Calculated properties

We ran DFT (PBE) on rutile GeO2 (P42/mnm) and found that its E_form is -1.60 eV per atom. Experiment gives GeO2 (P42/mnm) a formation enthalpy of -580.1 kJ/mol, or -2.004 eV/atom (298.15 K).